Simulation summary

tetragonal Cu2 Ru1 Zn5(103) surface (No. 139) by r2SCAN → work function 4.06 eV
tetragonal Ca1 Ga1 N1 (No. 129) by r2SCAN+rVV10 → mean surface energy of the equilibrium shape 0.88 J/m², share of the equilibrium shape on its main form of face 68 %, flatness of the equilibrium shape 1, elongation of the equilibrium shape 1.351, sphericity of the equilibrium shape 0.82, formation energy of a 5 nm particle -0.781 eV per atom
Ba16Hf3Ti12SiO48 (Cm), no spin by HSE06 → formation energy -3.23 eV per atom
alpha-magnesium silver antimonide by r2SCAN → volume 22.4 Å³ per atom [lab value: volume 22.27 Å³/atom (diffraction)]
rhombohedral C2 Mg2 Ti1 Zr3 (No. 160) by r2SCAN → net magnetic moment 0.00 μB per atom
monoclinic Hf5 Mg1 N6(131) surface (No. 12) by r2SCAN → surface energy 1.65 J/m²
Zn2SnS4 (I-42m) by r2SCAN+rVV10 → elongation of the equilibrium shape 1.21, flatness of the equilibrium shape 1, mean surface energy of the equilibrium shape 0.53 J/m², formation energy of a 5 nm particle -0.630 eV per atom, sphericity of the equilibrium shape 0.87
triclinic In1 O4 W1 (No. 2) by r2SCAN → density 6.91 g/cm³, cohesive energy 5.68 eV/atom
Ca2Al7 (R-3m) by LDA → volume 19.4 Å³ per atom
monoclinic Co1 Mg1 O12 P4 (No. 15) by r2SCAN+U → calculated band gap 3.83 eV
tetragonal Al2 Si1 Te1 (No. 122) by a search for surface states (r2SCAN+rVV10) (remark: may differ on a face or cut of like energy) → calculated semilocal surface band gap 0.84 eV
monoclinic Ba2 In1 Rh2 (No. 15) by r2SCAN+rVV10 → net magnetic moment 0.00 μB per atom